Computed values

Calculations on sodium zirconium oxide (Na$_{2}$ZrO$_{3}$) (C2/c) (on the lattice of Na2TiO3) with DFT (r2SCAN) yield a lowest zone-center optical phonon frequency (negative if imaginary) of 133.3 1/cm, an ε$_{∞}$ (isotropic average) of 2.975 and a direction-averaged n(0) of 1.725. In the lab, unstrained Na2ZrO3 (C2/c) shows a refractive index of 1.8 (at 589 nm, greatest principal value).
With rev-vdW-DF2, we obtain for zirconium sulfide (ZrS$_{3}$) (P2$_{1}$/m) (+2.25% uniaxial strain along [100]) a volume per atom of 21 Å³ per atom.
Calculations on Rb$_{2}$HOCl (P2$_{1}$/m) with DFT-PBEsol yield an ε$_{s}$ of 7.
Calculations on the V-Al compound V$_{5}$Al (Cmmm) (at 20 GPa) with rMS-RPBEl yield a volume per atom of 12 Å³ per atom.
With hybrid DFT (HSE06), we obtain for manganese phosphide (Mn$_{2}$P) (I4/mcm) a density of states within about 0.2 eV of the Fermi energy of 0.648 states/eV per atom.
Calculations on the Ti-Zr-Zn compound TiZrZn$_{2}$ (Fm-3m) with hybrid DFT (HSE06) yield a theoretical bandgap energy of 0.0 eV.
With PET-OMat-S (machine-learned potential), we obtain for the K-Sr-In compound K$_{2}$SrIn (P4/mmm) a C$_{44}$ of 6.22 GPa, a polycrystalline Poisson's ratio ν (Hill average) of 0.280, a polycrystalline longitudinal sound velocity of 2.406 km s⁻¹, a polycrystalline transverse sound velocity of 1.330 km s⁻¹ and an elastic Debye temperature θ$_{D}$ of 119.5 K.
With DFT (r2SCAN), we obtain for Pt3Ni3Ge2Si (P-62m) a ρ of 13.03 g/cc, a nearest-neighbor distance averaged over all atoms of 2.376 Å, a lattice parameter a of 6.245 Å, a unit-cell parameter c of 3.527 Å and an average distance from the Pt site to its 11 nearest neighbors of 2.696 Å.
Calculations on the Ti-Ag-Zn-Sn compound TiAgZnSn (P4mm) with DFT (r2SCAN) yield a ΔH$_{f}$ of -0.1 eV atom⁻¹.
Calculations on Mn$_{3}$Si$_{2}$Al (Cmmm) (on the lattice of Mn3Ga2Al) with DFT (r2SCAN) yield a lowest zone-center optical phonon frequency (negative if imaginary) of 166.1 1/cm.
Calculations on Ti$_{3}$Se$_{4}$Te$_{2}$ (P3m1) with optPBE-vdW yield a ΔH$_{f}$ of -1.0 eV atom⁻¹.
Calculations on potassium lithium titanium selenide (K$_{2}$Li$_{2}$TiSe$_{4}$) (C2/m) with HSE12 yield a theoretical bandgap energy of 1.4 eV.
Calculations on lanthanum platinum silicide (LaPtSi$_{3}$) (I4mm) with rev-vdW-DF2 yield a density of states within about 0.2 eV of the Fermi energy of 0.294 states/eV per atom.
With PET-OMat-S (machine-learned potential), we obtain for tungsten nickel boride (WNiB) (Cmcm) (remark: without LO-TO splitting) a maximum zone-center phonon frequency (no LO-TO splitting) of 741 1/cm.
Calculations on CaWO4 (I41/a) with DFT (r2SCAN) yield a lowest zone-center optical phonon frequency (negative if imaginary) of 84.78 1/cm, a mean phonon thermal conductivity κ$_{ph}$ at a temperature of 300 K of 2.877 W/m-K, a lattice thermal conductivity perpendicular to the c axis at 300 K of 3.017 W/m-K, a phonon thermal conductivity along the c-axis at 300 K of 2.597 W/m-K and an average lattice thermal conductivity of the isotopically pure crystal at 300 K of 2.886 W/m-K. In the lab, CaWO4 (I41/a) shows a thermal conductivity of 4.6 W/(m K) (single crystal).
With PET-OMat-S (machine-learned potential), we obtain for barium platinum arsenide (BaPt$_{2}$As) (I-42d) (at 1 GPa) a volume per atom of 28 Å³ per atom.
Calculations on Cd$_{8}$S$_{6}$TeSe (Pm) (on the lattice of Hg8S6TeSe) with GW (G0W0 from r²SCAN) yield a theoretical bandgap energy of 1.8 eV.
Calculations on ilmenite-type LiAsO$_{3}$ with PET-OMat-S (machine-learned potential) yield a volume per atom of 10 Å³ per atom. As measured, it has a volume of 9.48 Å³/atom (diffraction).
With PET-OMat-S (machine-learned potential), we obtain for Cs$_{2}$Al$_{2}$P$_{2}$S (C2/m) (+1% biaxial strain in the (001) plane) a lowest zone-center optical phonon frequency (negative if imaginary) of 45.66 1/cm.
With DFT (r2SCAN), we obtain for antiperovskite Sr$_{3}$SnO (-2.4% biaxial strain in the (001) plane) a ρ of 5.021 g/cc, a nearest-neighbor distance averaged over all atoms of 2.738 Å, a shortest Sn–neighbor distance in the first coordination shell of 3.552 Å, a maximum distance from Sn to its first-shell neighbors of 3.619 Å and a lattice strain perpendicular to the (001) planes of 1.243 %. Experiment gives unstrained Sr3SnO (perovskite type, Pm-3m) a density of 4.78 g/cm³.
With DFT (r2SCAN), we obtain for niobium chromium carbide (NbCr$_{2}$C$_{2}$) (R-3m) a volume per atom of 10 Å³ per atom.
With DFT-PBEsol, we obtain for lithium sodium bismuth chloride (LiNa$_{2}$BiCl$_{6}$) (R3) (remark: doubtful) an average electron effective mass of 1.82 m_0.
Calculations on hafnium titanium germanide (HfTiGe$_{2}$) (P2/m) with hybrid DFT (HSE06) yield a lowest zone-center optical phonon frequency (negative if imaginary) of 81.03 1/cm.
With DFT-PBEsol, we obtain for yttrium tantalum selenide (Y$_{3}$TaSe$_{7}$) (Cmcm) a G$_{H}$ of 25.31 GPa, a modulus of elasticity (Hill average) of 67.71 GPa, a polycrystalline Poisson's ratio ν (Hill average) of 0.338, a polycrystalline longitudinal sound velocity of 4.192 km s⁻¹ and a polycrystalline transverse sound velocity of 2.075 km s⁻¹.
With DFT-PBEsol, we obtain for InGaN2 (I-42d) (-1% biaxial strain in the (001) plane) a strain energy per atom of 1.608 meV atom⁻¹ and a ⟨σ$_{∥}$⟩ (tension positive) of -1.911 GPa.
Calculations on NaAlSi (P-6m2) with GAM yield a lowest zone-center optical phonon frequency (negative if imaginary) of 125.8 1/cm.
With DFT-PBEsol, we obtain for the Ni-In-Sn compound Ni$_{3}$InSn$_{2}$ (R32) a volume per atom of 17 Å³ per atom.
Calculations on indium aluminum phosphide (InAlP$_{2}$) (P-4m2) (+3% biaxial strain in the (100) plane, other dimensions held) with DFT-PBEsol yield a lowest zone-center optical phonon frequency (negative if imaginary) of 63.16 1/cm.
With optB88-vdW, we obtain for CdSiN$_{2}$ (I-42d) (+1.2% biaxial strain in the (001) plane) a theoretical bandgap energy of 1.8 eV.
With hybrid DFT (HSE06), we obtain for tantalum vanadium sulfide (TaVS$_{5}$) (P-1) a theoretical bandgap energy of 0.0 eV.
Calculations on the Ba-Ag-Sn compound BaAg$_{2}$Sn$_{2}$ (I4/mmm) (+1.5% biaxial strain in the (100) plane) with TM yield a volume per atom of 27 Å³ per atom. Experiment gives unstrained BaAg2Sn2 (I4/mmm) a volume of 26.26 Å³/atom (diffraction).
Calculations on delafossite AgInO$_{2}$ (R-3m) (+1.2% uniaxial strain along [1-100]) with DFT (r2SCAN) (remark: without LO-TO splitting) yield a maximum zone-center phonon frequency (no LO-TO splitting) of 609 1/cm. As measured, unstrained AgInO2 (3-layer polytype, R-3m) has a highest zone-centre phonon of 614 cm⁻¹ (powder, Raman).